According to PBEsol, BaOsO3 (Pm-3m) has a lowest optical phonon frequency at Γ (imaginary shown as negative) of 121.0 cm⁻¹. According to PBEsol, Ruddlesden-Popper distrontium titanate (strained +2.4% in shear between [110] and [001]) has a static relative permittivity of 63.3. In experiments on unstrained Sr2TiO4 (I4/mmm), the static permittivity is 37 (ceramic, microwave frequency). At the LDA level, MgZrIrGa (F-43m) (remark: doubtful) shows a static relative permittivity of 35.4. At the SG4 level, NiAs-type BaO (P63/mmc) shows a volume of 19.9 Å³ per atom. At the HSE06 level, Sn3Si5GeC3 (Cm) (under biaxial strain of -1.5% in the (001) plane) shows a volume of 17.7 Å³ per atom. At the PET-OMat-S (machine-learned potential) level, NbRhCo4 (F-43m) shows a heat of formation of -0.15 eV per atom. According to PBEsol, SrMgPdZn (R3m) has a density of states within about 0.2 eV of the Fermi energy of 0.523 states/eV per atom, an average band velocity magnitude at EF of 6.208 10⁵ m/s, a shear modulus (VRH average) of 18.95 GPa, an isotropic Young's modulus in the Voigt–Reuss–Hill (VRH) scheme of 49.60 GPa, a second-order elastic constant C11 of 91.09 GPa and a second-order elastic constant C12 of 49.90 GPa. At the MACE-MPA-0 (machine-learned potential) level, Sc2SbSe (P4/mmm) shows a volume of 23.2 Å³ per atom. According to N12-SX, SrMoF6 (P312) (under biaxial strain of +0.8% in the (11-20) plane) has a largest atomic spin magnetic moment of 1.719 μ_B. At the rVV10 level, Ti3S5Te (P31m) (remark: without LO-TO splitting) shows a highest Γ-point phonon frequency of 346 cm⁻¹. According to SevenNet-0 (machine-learned potential), Sb2Te3 (Fdd2) (remark: without LO-TO splitting) has a highest Γ-point phonon frequency of 145 cm⁻¹. Experiment gives Sb2Te3 (rhombohedral) a highest zone-centre phonon of 165 cm⁻¹ (A1g mode). According to OFR2, Nb3Rh2Pt (P4/mmm) has a density of states within about 0.2 eV of the Fermi energy of 0.838 states/eV per atom. According to r2SCAN, CrRh2Sn (I4/mmm) (-1% strain applied along the [110] axis) has a density of states within about 0.4 eV of the Fermi energy of 0.490 states/eV per atom, a highest zone-center phonon frequency of the computed cell of 250.7 cm⁻¹, a largest atomic spin magnetic moment of 3.198 μ_B, a strain energy Es of 0.989 meV/atom and a uniaxial normal stress (compression negative) of -2.398 GPa. At the BEEF-vdW level, Co2PtNiAl2 (P4mm) shows a B0 of 177 GPa. At the GLLB-SC level, 4H-SiC (P63mc) (+2.4% uniaxial strain along [11-20], other dimensions held) shows a calculated smallest direct gap of 4.629 eV. Measurements on unstrained SiC (3C, F-43m) find a smallest direct gap of 6.0 eV (298 K). At the rev-vdW-DF2 level, YZr2Pt2Rh (I4mm) shows a calculated electronic band gap of 0.00 eV. According to r2SCAN, PtB (P4/nmm) has a density of states within about 0.2 eV of the Fermi energy of 0.403 states/eV per atom, a ħω_p (directional average) of 6.856 eV, a ħω_p,ab of 7.604 eV, an ωp ∥ c of 5.039 eV, a (ρλ)_avg over directions of 8.444 10⁻¹⁶ Ω m² and a ρ0λ within the basal plane of 7.158 10⁻¹⁶ Ω m². At the PBEsol level, MgMoAu2 (P4/mmm) (at the lattice parameters of MgMoIr2) shows a density of states within about 0.2 eV of the Fermi energy of 0.420 states/eV per atom and an average band velocity magnitude at EF of 5.771 10⁵ m/s. According to rVV10, Al2Te2BrI (Cm) has a hole eff. mass (directional harmonic avg.) of 0.495 m_0, a shear modulus (VRH average) of 8.31 GPa, an isotropic Young's modulus in the Voigt–Reuss–Hill (VRH) scheme of 21.35 GPa and a Poisson's ratio from the Hill-averaged bulk and shear moduli of 0.285. At the r2SCAN level, KSrCO3F (P-6m2) (under biaxial strain of -1% in the (0001) plane) shows a calculated electronic band gap of 4.74 eV. When unstrained KSrCO3F (P-6m2) is measured, the optical gap is 6.36 eV (single crystal, UV transmission cut-off wavelength). At the GW (G0W0 from HSE06) level, Sc2InYN4 (Cm) shows a calculated electronic band gap of 2.15 eV. At the HSE06 level, MnCo (Pmma) (remark: without LO-TO splitting) shows a highest Γ-point phonon frequency of 324 cm⁻¹. According to PBEsol, K2SnHfTe3Se (Pm) has a heat of formation of -0.87 eV per atom. At the WC level, Cs2Rb2BeAs2 (R-3m) shows a volume of 39.7 Å³ per atom.